Computed values

In experiments on LiF (Fm-3m), a = 4.02 Å (sodium chloride structure, 298 K). Calculations on lithium fluoride (Fm-3m) with HSE yield a lattice constant a of 4.010 Å. In the lab, Ni31Si12 (P321) shows a = 6.667, c = 12.277 Å (γ, Ni31Si12 type). Calculations on γ-Ni31Si12 with rev-vdW-DF2 yield a lattice constant a of 6.645 Å and a lattice constant c of 12.235 Å. Experiment gives Co2TiSn (Fm-3m) a = 6.07 Å (L2_1). Calculations on Heusler Co2TiSn (Fm-3m) with GGA-PBEsol yield a lattice constant a of 6.007 Å. When BP (F-43m) is measured, a = 4.538 Å (zincblende, 298 K). Calculations on zinc blende boron phosphide (F-43m) with revPBE yield a lattice constant a of 4.569 Å. Calculations on OsO4 (C2/c) with PBE+D3 yield a lattice constant a of 9.470 Å, a lattice constant b of 4.550 Å, a lattice constant c of 8.682 Å and a cell angle β of 116.52 degrees. Measurements on TeI4 (I41/amd) find a = 16.12, c = 11.2 Å (tetragonal, X-ray diffraction). With OFR2, we obtain for TeI4 (I41/amd) a lattice constant a of 16.910 Å and a lattice constant c of 11.772 Å. In the lab, Hf2Cu (I4/mmm) shows a = 3.17, c = 11.133 Å (diffraction). With SCAN, we obtain for C11b Hf2Cu a lattice constant a of 3.132 Å and a lattice constant c of 11.006 Å. Measurements on Nb5Si3 (I4/mcm) find a = 6.57 Å (α, tetragonal). Calculations on Nb5Si3 (I4/mcm) with HSE yield a lattice constant a of 6.552 Å and a lattice constant c of 11.860 Å. Measurements on Cs2AgInCl6 (Fm-3m) find a = 10.47 Å (cubic double perovskite (elpasolite), 300 K, powder XRD). With HSEsol, we obtain for cesium silver indium chloride double perovskite (Fm-3m) a lattice constant a of 10.398 Å. Experimentally, KI (Fm-3m) has a = 7.05 Å (298 K). With PBE0, we obtain for rock salt potassium iodide a lattice constant a of 7.147 Å. As measured, PdH (Fm-3m) has a = 4.09 Å. With r2SCAN+rVV10, we obtain for palladium hydride (Fm-3m) a lattice constant a of 4.085 Å. In the lab, As (R-3m) shows a = 3.75, c = 10.5 Å (A7 (arsenic type), R-3m). Calculations on rhombohedral arsenic with revPBE (remark: it relaxed far from the starting structure) yield a lattice constant a of 3.636 Å and a lattice constant c of 24.272 Å.